DFT results

Q: What does r2SCAN give for LiV₂B₆ (P6/mmm, hexagonal)?
A: The Vzz at the Li nucleus is 0.02 ×10²¹ V/m², the Vzz at the V nucleus is 2.99 ×10²¹ V/m², the V-site field-gradient asymmetry parameter is 0.00, the magnitude of the V quadrupole coupling constant is 3.76 MHz, the position of the highest-frequency peak in the vanadium NQR spectrum is 0.807 MHz and the Vzz at the B nucleus is 0.82 ×10²¹ V/m².

Q: What does r2SCAN give for BaIn₃ (P6₃/mmc, hexagonal)?
A: The Vzz at the Ba nucleus is -2.38 ×10²¹ V/m², the Ba-site field-gradient asymmetry parameter is 0.00, the magnitude of the Ba quadrupole coupling constant is 13.6 MHz, the position of the highest-frequency peak in the barium NQR spectrum is 6.79 MHz, the Vzz at the In nucleus is 0.99 ×10²¹ V/m² and the In-site field-gradient asymmetry parameter is 0.92.

Q: What does r2SCAN give for Mg₅Pd₂ZnIn₂ (P4/mbm, tetragonal)?
A: The Vzz at the Pd nucleus is 3.12 ×10²¹ V/m², the Pd-site field-gradient asymmetry parameter is 0.45, the magnitude of the Pd quadrupole coupling constant is 49.8 MHz, the position of the highest-frequency peak in the palladium NQR spectrum is 14.4 MHz, the Vzz at the Zn nucleus is -4.50 ×10²¹ V/m² and the Zn-site field-gradient asymmetry parameter is 0.00.

Task: estimate the r2SCAN+rVV10 result for MoS₂ (P6₃/mmc, hexagonal).
Answer: Vzz at the Mo nucleus -7.62 ×10²¹ V/m², Mo-site field-gradient asymmetry parameter 0.00, magnitude of the Mo quadrupole coupling constant 4.05 MHz, position of the highest-frequency peak in the molybdenum NQR spectrum 1.22 MHz, Vzz at the S nucleus -5.65 ×10²¹ V/m² and S-site field-gradient asymmetry parameter 0.00
As measured, it has a field gradient asymmetry of 0.01 (for Mo, by magic-angle-spinning NMR, on a powder) and a quadrupole coupling of 3.61 MHz (for Mo, for ⁹⁵Mo, by magic-angle-spinning NMR, on a powder).